Simulation summary

cubic spinel zinc indate was studied in r²SCAN0, where its calculated band gap equals 4.18 eV.
monoclinic In₂HfS₃ (space group P2₁/m) was studied in HSEsol, where its calculated band gap equals 0.13 eV.
monoclinic Ti₄Se (space group P2/c) was studied in r2SCAN, where its calculated band gap equals 0.00 eV.
Within HSE06, monoclinic AgGaTeSe (space group Cc) is found to have a calculated band gap of 1.29 eV.
tetragonal Cd₂SnSiP₄ (space group I-4) was studied in HSE06, where its calculated band gap equals 1.98 eV.
Within r²SCAN+rVV10, beta-zirconium oxyphosphate is found to have a calculated band gap of 4.90 eV.
Within HSE06, orthorhombic CaSc₂S₄ (space group Pnma) is found to have a calculated band gap of 2.26 eV.
Within HSEsol, tetragonal AgMg₂AlTe₄ (space group I-42m) is found to have a calculated band gap of 2.63 eV.
Within DD-r²SCANH with spin-orbit coupling, rhombohedral In₆WO₁₂ (space group R-3) is found to have a calculated band gap of 4.50 eV.
Within G0W0 with spin-orbit coupling, orthorhombic MgSnAsP (space group I2₁2₁2₁) is found to have a calculated band gap of 1.79 eV.
double perovskite Sr₂CaUO₆ was studied in HSE06, where its calculated band gap equals 4.14 eV.
tetragonal Cd₄OF₆ (space group P4₂/nmc) was studied in HSE06, where its calculated band gap equals 3.70 eV.
Within r2SCAN, orthorhombic Rh₃Al₂B₂ (space group Cmmm) is found to have a calculated band gap of 0.00 eV.
Within r2SCAN, orthorhombic Y₄Ga₃Sn (space group Imm2) is found to have a calculated band gap of 0.00 eV.
Within HSE06, Bi2Ga4O9 (space group Pbam) is found to have a calculated band gap of 4.24 eV. In the lab, it shows a band gap of 2.75 eV (powder).
Within DD-r²SCANH with spin-orbit coupling, InAlSb2 (space group P-4m2) is found to have a calculated band gap of 1.14 eV.
Within HSE06, trigonal SrNiTeO₆ (space group P312) is found to have a calculated band gap of 3.25 eV.
Within r²SCAN+rVV10, inverse spinel magnesium gallate (space group Imma) is found to have a calculated band gap of 3.46 eV.
Within HSE06, tetragonal LaMnSbO (space group P4/nmm) is found to have a calculated band gap of 1.22 eV.
zincblende zinc telluride was studied in HSE06, where its calculated band gap equals 2.23 eV. When ZnTe (F-43m) is measured, the band gap is 2.25 eV (sphalerite, at Γ).
Within HSE06, Hg3ZnTe4 (space group I-42m) is found to have a calculated band gap of 0.47 eV.
Within r2SCAN, γ-lithium aluminum oxide is found to have a calculated band gap of 5.50 eV.
monoclinic neodymium carbodiimide (Nd₂(CN₂)₃) (space group C2/m) was studied in HSE06 (remark: 4f levels left out), where its calculated band gap equals 3.57 eV.
SiTe2 (space group C2/c) was studied in HSE06, where its calculated band gap equals 1.32 eV.
K5NaNi5(P2O7)4 (space group P1) was studied in r²SCAN+U, where its calculated band gap equals 3.55 eV.
tetragonal Zn₂GeSe₄ (space group I-4) was studied in r2SCAN, where its calculated band gap equals 1.49 eV.
Within HSE06, monoclinic TlBS₃ (space group P2₁/c) is found to have a calculated band gap of 2.58 eV.
tetragonal Mg₂CdTe₃ (space group I-4m2) was studied in r²SCAN+rVV10, where its calculated band gap equals 2.31 eV.
monoclinic lead orthovanadate (Pb₃V₂O₈) (space group C2) was studied in HSE06, where its calculated band gap equals 4.21 eV.
Within r2SCAN, monoclinic SiPN₃ (space group P2₁) is found to have a calculated band gap of 4.92 eV.
Within HSE06, delafossite CuScO2 (space group R-3m) is found to have a calculated band gap of 3.63 eV. As measured, it has an optical gap of 3.88 eV (3-layer polytype, powder, UV-vis absorption spectra).
Within G0W0 with spin-orbit coupling, monoclinic Ga₂AlAsTe₃ (space group Cm) is found to have a calculated band gap of 1.01 eV.